crystal	symmetry	system	experimental value	method	remark	magnetic moment per atom [Bohr magnetons per atom]
Cs2PuCl6	P-3m1	-	-	PBEsol+SOC	-	0.4
Pu2Rh2In	P4/mbm	under uniaxial strain of +1.6% in the [100] direction	-	DFT-r2SCAN	-	2.0
FePt2Ag	P4/mmm	-	-	DFT (LDA)	-	0.8
Ni7Ag	Fm-3m	-	-	DFT-HSE06	doubtful: the cells may be in different spin or electronic states, so their differences needn't come from the stated change	0.9
Mn2ZnC	R-3m	-	-	DFT-PBEsol	-	0.9
cobalt metagermanate	R32	-	-	DFT-PBEsol	-	0.6
CrRh6Au	P4/mmm	-	-	DFT-r2SCAN	-	0.1
CoPt2Cu2Al	Fmm2	-	-	DFT-PBEsol	-	0.2
Zn4NiMnGa2	P4/mmm	-	-	HISS	not the ground state	0.6
W6Mn11C5	C2/m	-	-	DFT-PBE	-	0.1
Mn2HgGa	P4/mmm	-	-	DFT (LDA)	-	1.3
Rh3Ni5	I-4m2	-	-	rMS-RPBEl	-	0.7
InVF6	Fm-3m	constrained to the LuVF6 lattice	-	TPSS	-	0.2
CoPt5Zn4	P4/mmm	+1% biaxial strain in the (001) plane	-	r²SCAN+rVV10	-	0.3
FeCo2Ni	I-4m2	+1.6% biaxial strain in the (001) plane	-	DFT-PBEsol	-	1.6
FeCoNi	Amm2	constrained to the FePtNi lattice	unstrained Fe0.3333Co0.3333Ni0.3333 (alloy, Fm-3m): saturation moment per atom 1.7 μB (5 K, SQUID magnetometry)	DFT-r2SCAN	-	1.8